RuFeS4 [P2/m] / SevenNet-l3i5 (machine-learned potential) (remark: without LO-TO splitting) / ω_max(Γ) 433 cm^-1
In4TeSeS2 [P3m1] / LDA (remark: without LO-TO splitting) / ω_max(Γ) 266 cm^-1
V2ReRu [Fm-3m] / GGA-PBE (remark: without LO-TO splitting) / ω_max(Γ) 241 cm^-1
CuSnO2 [P4mm] / LDA (remark: doubtful: it relaxed to a cell whose proportions differ from the given one's by over 8%; without LO-TO splitting) / ω_max(Γ) 550 cm^-1
TiNiSi2 [P4/mmm], +3% biaxial strain in the (001) plane, other dimensions held / GGA-PBEsol (remark: without LO-TO splitting) / ω_max(Γ) 376 cm^-1
InGaAlSb3 [Cm] / MACE-MPA-0 (machine-learned potential) (remark: without LO-TO splitting) / ω_max(Γ) 284 cm^-1
PdCoSi2 [P4mm] / SevenNet-0 (machine-learned potential) (remark: doubtful: it relaxed to a cell whose proportions differ from the given one's by over 8%; without LO-TO splitting) / ω_max(Γ) 365 cm^-1
Sb3B5As8 [Pm] / PET-MAD-S 1.6 (machine-learned potential) (remark: without LO-TO splitting) / ω_max(Γ) 797 cm^-1
AlBP2 [P3m1] / r²SCAN (remark: without LO-TO splitting) / ω_max(Γ) 701 cm^-1
AuGa2 [Fm-3m] / PET-OMAD-S (machine-learned potential) (remark: without LO-TO splitting) / ω_max(Γ) 146 cm^-1
half-Heusler ScNiSb [F-43m] / GGA-PBE (remark: without LO-TO splitting) / ω_max(Γ) 234 cm^-1
gadolinium oxyselenide [P-3m1], uniaxial strain ε = +0.75% along [0001] / GGA-PBEsol (remark: without LO-TO splitting) / ω_max(Γ) 426 cm^-1
SnSi4C5 [R3m], P = 12 GPa / GFN1-xTB (tight binding) (remark: without LO-TO splitting) / ω_max(Γ) 946 cm^-1
SnSi2Ge3 [I-4m2], +1.5% biaxial strain in (001), no Poisson relaxation / GFN1-xTB (tight binding) (remark: without LO-TO splitting) / ω_max(Γ) 318 cm^-1
CdHgC2S6 [R-3] / PET-OMat-S (machine-learned potential) (remark: without LO-TO splitting) / ω_max(Γ) 850 cm^-1
boron nitride [Fmm2] / optB88-vdW (remark: without LO-TO splitting) / ω_max(Γ) 1367 cm^-1 [expt.: BN (hexagonal, AA' stacking, P63/mmc): highest zone-centre phonon = 1366 cm⁻¹ (Raman spectroscopy)]
Li3Hg2SbO6 [C2/m] / PET-OMat-S (machine-learned potential) (remark: without LO-TO splitting) / ω_max(Γ) 567 cm^-1
rutile germania [P42/mnm] / GGA-PBE (remark: without LO-TO splitting) / ω_max(Γ) 786 cm^-1 [expt.: highest zone-centre phonon = 873 cm⁻¹ (rutile-type, 300 K, micro-Raman spectroscopy)]
3C-silicon carbide [F-43m], +1.5% equibiaxial strain in (110) / GGA-PBEsol (remark: without LO-TO splitting) / ω_max(Γ) 774 cm^-1 [expt.: unstrained SiC (3C (zinc blende), F-43m): highest zone-centre phonon = 797.5 cm⁻¹ (292 K, FTIR reflectance)]
BaPbSn2O6 [Amm2] / MACE-MPA-0 (machine-learned potential) (remark: without LO-TO splitting) / ω_max(Γ) 631 cm^-1
Cd2ZnTe3 [I-4m2], uniaxial strain ε = -1% along [001] / PET-OMAD-S+D3(BJ) (machine-learned potential) (remark: without LO-TO splitting) / ω_max(Γ) 186 cm^-1
sinoite (disilicon dinitride oxide), -1.5% equibiaxial strain in (001) / GGA-PBEsol (remark: without LO-TO splitting) / ω_max(Γ) 1074 cm^-1
WMoO4 [P-3m1] / PET-MAD-S 1.6+D3(BJ) (machine-learned potential) (remark: without LO-TO splitting) / ω_max(Γ) 792 cm^-1
NaLiCu2Se2 [P4mm], uniaxial strain ε = +1.5% along [001] / GGA-PBEsol (remark: without LO-TO splitting) / ω_max(Γ) 224 cm^-1